DFT results

At the DFT (r2SCAN) level, RbAg(SO4)2 (P-1, no. 2) shows a hole effective mass mh* at 9° to the [110] axis of 2.3 mₑ, a hole effective mass mh* at 13° to the [1−1−1] axis of 4.7 mₑ and a hole effective mass mh* at 17° to the [1−11] axis of 7.0 mₑ. As measured, MnCrO4 (Cmcm) has a volume of 12.84 Å³/atom (298 K, diffraction). According to r²SCAN+U, MnCrO4 (C2/m, no. 12) has an atomic volume of 13.0 Å³ per atom. According to DFT (r2SCAN), Bi6O8F (R-3, no. 148) has an imaginary dielectric function ε2 (interband only) at 3 eV of 0.81 and an imaginary dielectric function ε2 (interband only) at 5 eV of 4.9. According to DFT (r2SCAN), NiPS (P21/c, no. 14) has a Ni 3d partial density of states at the Fermi level per eV per Ni atom of 0.67, a P 3p partial density of states at the Fermi level per eV per P atom of 0.23 and a S 3p partial density of states at the Fermi level per eV per S atom of 0.32. At the r²SCAN+rVV10 shifted to the HSE06 gap level, C20H16N2 (P21, no. 4) shows a RI at 589 nm (along b) of 1.85, a RI at 589 nm (vibration direction 4° from a) of 1.94 and a refractive index at 589 nm nearly normal to the ab plane of 2.08. At the DFT (r2SCAN) level, NbCrPt6 (P4/mmm) shows a saturation magnetic polarisation Js of 0.35 T and a spin polarization ratio at the Fermi level of 44 %. At the DFT (r2SCAN) level, K4TlF5 (I4/m) shows a mean Bader atomic volume of potassium of 19.4 Å3, a mean Bader atomic volume of thallium of 29.1 Å3 and a mean Bader atomic volume of fluorine of 17.4 Å3. At the DFT (r2SCAN) level, Hf2NbGe6 (C222, no. 21) shows a distance between nearest germanium atoms of 2.70 Å, a nearest-neighbour Nb–Ge distance of 2.72 Å and a nearest-neighbour Hf–Ge distance of 2.74 Å.